crystal & symmetry & case & functional & remark & result & experimental value \\
\hline
MgScTi & P3m1 & - & HSE12 & - & elastic Debye temperature 452.9 K & - \\
Ba1 Mn1 O6 Sr1 Te1 & F-43m & - & PBEsol & not the ground state & bulk modulus 130 GPa & - \\
tetragonal palladium monoxide & P42/mmc & - & PBEsol+DMFT & - & largest lasting moment of a d shell in the paramagnet 0.048 μB; largest instantaneous moment of a d shell 0.859 μB; mass enhancement of the quasiparticles 1.185 & - \\
Cu1 Mg1 P1 & P4/nmm & - & PBEsol & - & shear modulus (Hill average) 47.62 GPa; Young's modulus (Hill average) 123.4 GPa; elastic constant C11 182.5 GPa; elastic constant C12 33.70 GPa; elastic constant C13 75.93 GPa; elastic constant C33 174.2 GPa & - \\
cubic perovskite BaMoO3 & Pm-3m & - & OFR2 & - & volume 13.0 Å³/atom & - \\
Cl1 In1 La2 S4 & C2/m & - & r2SCAN+D3(BJ)-ATM & - & electron effective mass 0.28 m_e & - \\
Ge1 In2 S1 & I-42d & - & r2SCAN & - & highest zone-centre vibration of the computed cell 245.3 cm⁻¹ & - \\
Fr1 Ga1 O2 & I-42d & biaxially strained by -1.2% in the (001) plane & r2SCAN+D3(BJ)-ATM & - & computed smallest direct gap 3.664 eV & - \\
Co3 Ni1 & Pm-3m & under 1.5 GPa pressure & PBEsol+DMFT & - & largest lasting moment of a d shell in the paramagnet 0.925 μB; largest instantaneous moment of a d shell 1.652 μB; mass enhancement of the quasiparticles 2.539 & - \\
CaCuZn & Imma & - & r2SCAN+SOC & - & density of states within about 0.2 eV of the Fermi level 0.555 states/eV per atom & - \\
S2 Se1 Sr2 & C2/m & - & PBEsol & - & transverse speed of sound in a polycrystal 2.010 km/s; elastic Debye temperature 226.3 K & - \\
Ba2LaBiO6 & C2/m & -1.5% uniaxial strain along [010] & HSE06 & - & computed band gap 3.66 eV & unstrained Ba2LaBiO6 (C2/m): band gap 1.6 eV (optical absorption) \\
Ta4 W5 & P-3m1 & - & EAM (force field) & without LO-TO splitting & highest zone-center phonon 187 cm-1 & - \\
Co7 Rh1 & Fm-3m & - & PBEsol+DMFT & - & largest lasting moment of a d shell in the paramagnet 0.909 μB; largest instantaneous moment of a d shell 1.662 μB; mass enhancement of the quasiparticles 2.371 & - \\
B2 Fe1 Ir1 Sr1 & I-4m2 & - & r2SCAN & - & volume 15.4 Å³/atom & - \\
LaPtNiZn & R3m & - & PBEsol & - & volume 19.0 Å³/atom & - \\